compound; symmetry; case; method; remark; result; experiment
HoIn2O4Cl; P4/mmm; on the lattice of HoBi2O4Cl; GGA-PBEsol; -; net moment 0.51 μB/atom; -
In8P7Sb; P-4m2, no. 115; -; LDA; doubtful: the gap is so narrow that the bands may be inverted; mean electron mass 0.02 m_e; -
Cu2HgSnS2Se2; C2, no. 5; -; HSE; -; calculated band gap 0.54 eV; -
Rh4AuCd3; P4/mmm; -; r²SCAN; -; "density 12.08 g/cm³; mean distance to the nearest neighbour 2.758 Å; lattice constant a 4.521 Å; lattice constant c 6.360 Å; mean distance from the Cd site to its 8 nearest neighbours 2.768 Å"; -
Pt2Ni2GeSi3; Pm, no. 6; -; GGA-PBEsol; -; density of states within about 0.2 eV of the Fermi level 0.262 states/eV per atom; -
Hf2Si3N5; I4/mmm; -; r²SCAN; -; volume 10.2 Å³/atom; -
MgPb2ZnSe4; I-4, no. 82; -; HSE; -; energy of formation -0.73 eV/atom; -
AgInTe2; P3m1, no. 156; +1.6% (0001) biaxial strain; GGA-PBEsol; -; volume 33.9 Å³/atom; unstrained AgInTe2 (I-42d): volume = 33.02 Å³/atom (diffraction)
Ba2CuFeO3S; P4/nmm, no. 129; -3.6% biaxial strain in (100), no Poisson relaxation; LDA; -; "density of states within about 0.4 eV of the Fermi level 0.385 states/eV per atom; spin polarisation near the Fermi level -62.24 %; largest spin moment on one atom 3.321 μB"; -
W3Pt2Ni; P4/mmm; -; HSE; -; energy of formation -0.06 eV/atom; -
Nb3Pd; Pm-3n, no. 223; -; SevenNet-0 (machine-learned potential); -; volume 17.7 Å³/atom; -
MnWN2; P63/mmc, no. 194; -; r²SCAN; "doubtful; without LO-TO splitting"; top optical phonon 675 cm-1; -
Cs4Mg2Cd2Sb3As; Fmm2, no. 42; -; LDA; -; calculated smallest direct gap 0.250 eV; -
ZrTiSe4; P2/m, no. 10; -; vdW-DF-C09; -; density of states within about 0.2 eV of the Fermi level 0.207 states/eV per atom; -
C6H2B2Cl2O4; P-1, no. 2; at p = 4 GPa; DD-RSH-CAM; -; calculated band gap 5.53 eV; -
Cs5LiSbAs; R3m; -; HSE; -; "calculated smallest direct gap 1.668 eV; hole mass (harmonic mean over directions) 1.083 m_e"; -
YScAl2N4; I-4m2, no. 119; -; GGA-PBEsol; -; volume 10.9 Å³/atom; -
C8H9N3O2S2; P-1, no. 2; -; r2SCAN+D3(BJ); -; energy of formation -0.19 eV/atom; -
Hf3SiO8; I-42m; -; vdW-DF; -; volume 11.0 Å³/atom; -
V2MoSe2Te4; P3m1, no. 156; -; HSE; -; net moment 0.22 μB/atom; -
Ba5Sb2OSe; P4/mmm, no. 123; -; MS-B86bl; -; volume 38.1 Å³/atom; -
VGe2; Pnma, no. 62; -; r²SCAN; -; elastic Debye temperature 481.0 K; -
Y2Pt5P2; P4/mmm, no. 123; -; WC; -; calculated band gap 0.00 eV; -
Yb2H3Br; P-3m1, no. 164; -; GGA-PBEsol; -; "density 8.838 g/cm³; mean distance to the nearest neighbour 2.358 Å; lattice constant a 3.776 Å; lattice constant c 6.527 Å; mean distance from the Yb site to its 4 nearest neighbours 2.197 Å"; -
LiNbIrTl; F-43m, no. 216; -; PET-OMAD-S (machine-learned potential); -; lowest optical phonon at the zone centre (negative if imaginary) 145.8 cm⁻¹; -
Hf4Ag3PdCu4; Cmmm, no. 65; -; HSE; doubtful: it includes the strain energy of another functional's geometry; energy relative to the I4mm order 1.109 meV/atom; -
CaCu3Si2; P6/mmm; -; SevenNet-l3i5 (machine-learned potential); -; "shear modulus (Hill average) 38.03 GPa; Young's modulus (Hill average) 101.1 GPa; elastic constant C11 126.9 GPa; elastic constant C12 71.63 GPa; elastic constant C13 77.28 GPa; elastic constant C33 206.6 GPa"; -
Ta2MoS5Se; Cm, no. 8; -; HSE06+D3(BJ); -; density of states within about 0.2 eV of the Fermi level 0.439 states/eV per atom; -
Ti5Cr; Cmmm, no. 65; -; r²SCAN; -; volume 16.2 Å³/atom; -
SrNb2O6; P-31m, no. 162; -; HSE; -; volume 14.4 Å³/atom; SrNb2O6 (P21/c): volume = 13.18 Å³/atom (diffraction)
SrPd2In; Pmma, no. 51; -2% (001) biaxial strain; GGA-PBEsol; -; volume 21.5 Å³/atom; -
CCl2F3I; Cmce, no. 64; -; SevenNet-l3i5+D3(BJ) (machine-learned potential); doubtful: it relaxed to a cell whose proportions differ from the given one's by over 8%; energy of formation -1.07 eV/atom; -